| Formula | Symmetry | Functional | Remark | Computed band gap [eV] | experimental value |
|---|---|---|---|---|---|
| CuTeCl | P1 | r2SCAN | - | 0.00 | CuTeCl (I41/amd): optical gap 1.4 eV (single crystal, 298 K, spectral reflectance) |
| Rb3NiO3 | Imm2, no. 44 | r2SCAN | - | 0.88 | - |
| LaWN3 | C2/m, no. 12 | HSE06 | - | 2.87 | LaWN3 (R3c): band gap 1.2 eV (powder) |
| CsAu3S2 | R-3m, no. 166 | r2SCAN | - | 2.12 | - |
| BaCrO3Cl2 | P1 | r²SCAN+rVV10 | - | 2.48 | - |
| NdCrS3 | Pnma, no. 62 | r2SCAN | 4f levels left out | 0.62 | - |
| RbLaS2 | R-3m, no. 166 | HSEsol | - | 1.93 | RbLaS2 (R-3m): band gap 3.84 eV (doped, band edge in photoluminescence excitation) |
| Tl4WO5 | Cc | r2SCAN | - | 2.52 | - |
| PdSiBr7 | P-1, no. 2 | HSE06 | - | 1.39 | - |
| CuGeSeI | P3m1, no. 156 | HSE06 | - | 0.94 | - |
| Cu2CdHfTe4 | P-42m | HSEsol | - | 2.28 | - |
| RaAl2Se4 | P2/m, no. 10 | HSEsol | - | 3.14 | - |
| KCdScTe3 | Cmcm, no. 63 | HSE06 | - | 1.82 | - |
| Li7Pr2C | P2/m, no. 10 | r²SCAN+rVV10 | 4f levels left out | 0.00 | - |
| PtI3Cl | P-1 | HSE06 | - | 1.16 | - |
| Ca3SiN | Pm-3m | r2SCAN | - | 0.00 | - |
| Li2MoCl6 | R-3, no. 148 | r²SCAN+U+rVV10 | - | 1.00 | - |
| LiFe2As2 | P4mm | HSE06 | - | 0.00 | - |
| LiBa4AsSe3 | P6_3/mmc, no. 194 | HSE06 | - | 1.79 | - |
| CsBeAuS2 | Cccm | HSEsol | - | 1.76 | - |
| CsAuTe | Pmma, no. 51 | HSE06 | - | 1.81 | - |
| Zr2Nb3Si4 | P41212 | r2SCAN | - | 0.00 | - |
| RbZn3ScS5 | R3m, no. 160 | DD-r²SCANH with spin-orbit coupling | - | 3.29 | - |
| LiVO3 | C2/m, no. 12 | HSE06 | - | 4.55 | LiVO3 (C2/c): band gap 3.1 eV (powder, 295 K, diffuse reflectance) |